According to HSE06+D3, In(SeO4)(OH) (P21/c) has a mean atomic volume of 12.5 A^3/atom. At the r2SCAN level, PtAl3 (Cmcm) shows a mean atomic volume of 16.8 A^3/atom. According to r2SCAN, Ni2Cu4Sn5 (C2/c) has a mean atomic volume of 17.1 A^3/atom. At the r2SCAN level, AgPd3Hf4Ti8S24 (P-31m) shows a mean atomic volume of 19.5 A^3/atom. At the r2SCAN level, RbGaPo2 (C2/c) shows a mean atomic volume of 41.0 A^3/atom. In the lab, MoN (P63mc) shows a volume of 10.01 Å³/atom (diffraction). According to r2SCAN, MoN (Pm-3m) has a mean atomic volume of 11.4 A^3/atom. In the lab, SiSe2 (Ibam) shows a volume of 28.25 Å³/atom (diffraction). According to r2SCAN, SiSe2 (I-42d) has a mean atomic volume of 52.5 A^3/atom. At the r2SCAN level, Ba2TmCu3O6 (P4/mmm) shows a mean atomic volume of 14.5 A^3/atom. When NaBr (Fm-3m) is measured, the volume is 26.64 Å³/atom (diffraction). According to r2SCAN+rVV10, NaBr (F-43m) has a mean atomic volume of 34.2 A^3/atom. According to HSEsol, LiGdHg7Cd7Te8Se8 (P1) has a mean atomic volume of 31.0 A^3/atom. At the r2SCAN level, Cs2Hg3C22 (C2/m) shows a mean atomic volume of 14.2 A^3/atom. According to r2SCAN+rVV10, Ba3AuI5 (Pnma) has a mean atomic volume of 39.8 A^3/atom.